Crystal  Space group  Method  Remark  Result  observed
Co1 Ga1 Hf1  P-62m, #189  derived from a Pourbaix diagram (r²SCAN, with tabulated energies of ions and oxides)  -  largest driving force per Co atom to decompose in water at pH 14 from −0.2 to 0.2 V 8.326 eV  -
Al1 Co1 Si1  Pnma, #62  r2SCAN meta-GGA  -  volume 13 Å³/atom  -
Cd2 Hg2 Te5 Zn1  Cm, #8  r²SCAN+rVV10  -  bulk modulus 44 GPa  -
chalcopyrite CuGaTe<sub>2</sub>  -  HSE06+D3  -  volume 26 Å³/atom  -
YNiSn  P-62m  the RPA on the bulk modulus (on r²SCAN's orbitals)  -  bulk modulus by the RPA 106 GPa  -
Er3 Pr1 S6  P2<sub>1</sub>/m, #11  HSE06, without spin-orbit coupling  4f levels left out  theoretical band gap in the cell 1.78 eV  -
Al2 C1 S1  I-42d, #122  r²SCAN+rVV10  -  volume 15 Å³/atom  -
As1 S3 Sc4  I4/mmm, #139  r2SCAN meta-GGA  -  shear modulus 61.4 GPa; Young's modulus 153 GPa  -
B1 Zr1  R-3m, #166  DFT (PBEsol)  -  theoretical band gap 0.0 eV  B1 Zr1 (cubic, Fm-3m): band gap 0 eV (a metal, no gap)
Mg1 Mn1 O6 Ti2(0001) surface  R3, #146  r2SCAN meta-GGA  -  surface energy 1.1 J/m2  -
Lu1 Mn1 Si1  Pnma, #62  r2SCAN meta-GGA  -  shear modulus 67 GPa; Young's modulus 162 GPa  -
spinel CoRh<sub>2</sub>O<sub>4</sub>  -  HSE06 hybrid DFT  -  net moment 0.0 μB/atom  -
MgTi4N5  Immm  r2SCAN meta-GGA  -  bulk modulus 268 GPa  -
Cd2 In1 Na1 Te4  I-42m, #121  r²SCAN+rVV10  -  net moment 0.0 μB/atom  -
Cd5 S4 Te1  I-4, #82  r²SCAN+rVV10  -  net moment 0.0 μB/atom  -
B1 Hf2 N1  Cmcm, #63  HSE06 hybrid DFT  -  theoretical band gap 0.0 eV  -